Computed values

Cs$_4$Mg$_2$Cd$_2$BiSb$_3$ in Fmm2, at 1.5 GPa; GGA-PBEsol (remark: doubtful: the gap is so narrow that the bands may be crossed or inverted); theoretical smallest direct gap 0.228 eV
CuHg$_2$AlTe$_4$ in Pmn2$_1$, -3% uniaxial strain along [100]; DFT-LDA; volume 29.3 Å³/atom
AuAg2Bi4 in C2/m; r²SCAN; elastic Debye temperature 107.3 K
Ru$_3$Co$_2$Al$_5$ in R$\bar{3}$m; DFT-LDA; volume 12.2 Å³/atom
Cu$_7$Sb in Fm$\bar{3}$m; SevenNet-0 (machine-learned potential); formation energy 0.09 eV/atom
Cs$_2$LuScSe$_4$ in R$\bar{3}$m; r²SCAN; bulk modulus 41 GPa
Co$_2$Pd$_3$Fe in Pmm2, -1% uniaxial strain along [001]; r²SCAN; net magnetic moment 1.34 μB/atom
YCo2Mg3 in P6/mmm; HSE; density of states within about 0.2 eV of the Fermi level 0.488 states/eV per atom; spin polarisation near the Fermi level -8.78 %; elastic constant C11 43.55 GPa; elastic constant C12 95.91 GPa; elastic constant C13 42.93 GPa; elastic constant C33 103.6 GPa
MnFeNi$_6$ in P4/mmm; MEAM (force field); bulk modulus 181 GPa
C$_7$H$_8$N$_4$S in P2$_1$; rVV10 (remark: doubtful: the cell isn't fully relaxed); volume 10.0 Å³/atom; vs lab value: volume 10.49 Å³/atom (296 K, diffraction)
Ga$_2$Al$_3$InN$_6$ in P1; GGA-PBEsol; median energy of the optical transitions 7.265 eV
MgTiAg4 in Cmmm; HSE; theoretical band gap 0.00 eV
Mg$_4$Au$_3$Ga in R$\bar{3}$m; GGA-PBEsol; volume 17.5 Å³/atom
Mg$_3$P$_2$O$_8$ in Cmce, -2% biaxial strain in the (001) plane; PET-MAD-S 1.6 (machine-learned potential); energy relative to the unstrained cell 6.504 meV/atom; mean in-plane stress, positive in tension -5.574 GPa
hexagonal La$_2$O$_3$ in P$\bar{3}$m1; LAK; volume 17.0 Å³/atom; vs lab value: La2O3 (Ia-3): volume 18.62 Å³/atom (diffraction)
BaMgAu$_2$As$_2$ in P$\bar{3}$m1; HSE (remark: doubtful: it includes the strain energy of another functional's geometry); formation energy -0.73 eV/atom
InGa$_2$AlP$_4$ in I$\bar{4}$; HSE; elastic Debye temperature 421.2 K
InGa6P7 in I-4m2, -1% biaxial strain in the (110) plane; HSE; volume 20.8 Å³/atom
W$_5$Al$_2$C$_3$ in R$\bar{3}$m; r²SCAN; volume 12.7 Å³/atom
Li$_4$HfS$_4$ in I$\bar{4}$2m; GGA-PBEsol; lowest optical phonon at the zone centre (negative if imaginary) 112.6 cm⁻¹; mean electronic relative permittivity 3.980; long-wavelength refractive index (mean over directions) 1.995; birefringence (extraordinary less ordinary index) -0.005
WMo$_3$S$_2$Se$_6$ in P3m1; GGA-PBEsol (remark: doubtful: it includes the strain energy of another functional's geometry); formation energy -0.75 eV/atom
CaFe7O12 in Im-3; SevenNet-0 (machine-learned potential) (remark: not the ground state); elastic constant C11 79.01 GPa; elastic constant C12 149.6 GPa; elastic constant C44 68.70 GPa
Fe$_5$Pb in P$\bar{3}$m1; SCAN; theoretical band gap 0.00 eV
wurtzite MgTe, -1.5% uniaxial strain along [11-20]; HSE; volume 33.5 Å³/atom; vs lab value: unstrained MgTe (P63mc): volume 33.00 Å³/atom (diffraction)